When hexagonal boron nitride is calculated with DFT-HSE06, the theoretical smallest direct band-gap energy E_g,dir is 6.02 eV. Experiment gives BN (hexagonal (h-BN), P63/mmc) a smallest direct gap of 6.45 eV (film, doped, 300 K, photocurrent excitation spectroscopy).